{"formula": "zinc-blende BeSe", "sg": "F-43m", "xc": "RPBE", "ΔH_f [eV/atom]": -0.74}
{"formula": "3C-Ag", "xc": "AM05", "cell parameter a [Å]": 4.054, "expt.": "a = 4.08 Å (photographic X-ray diffraction)"}
{"formula": "body-centered cubic Rb", "xc": "r²SCANh", "atomic volume [Å³ per atom]": 95.5, "expt.": "volume 87.10 Å³/atom (5 K, diffraction)"}
{"formula": "LiFePO4", "sg": "Pnma", "xc": "revPBE+D3", "remark": "D3 may have made this false", "ΔH_f [eV/atom]": -1.95, "expt.": "formation enthalpy -1616 kJ/mol (triphylite, 298 K)"}
{"formula": "Ba2YCu4O8", "sg": "Cmmm", "xc": "LAK, Reuss's bound, as under hydrostatic pressure", "B_0 [GPa]": 104, "expt.": "bulk modulus 120 GPa (adiabatic)"}
{"formula": "ScOs2", "sg": "P6_3/mmc", "xc": "HSE06", "ΔH_f [eV/atom]": -0.39}
{"formula": "Tl2O", "sg": "R-3m", "xc": "r²SCAN+D4", "cell parameter a [Å]": 3.525, "c [Å]": 38.741, "expt.": "a = 3.516, c = 37.67 Å (trigonal)"}
{"formula": "Bi4GeTe7", "sg": "P-3m1", "xc": "revTPSS", "ΔH_f [eV/atom]": -0.22, "expt.": "formation enthalpy -231.7 kJ/mol (powder, 298 K, EMF of concentration cells)"}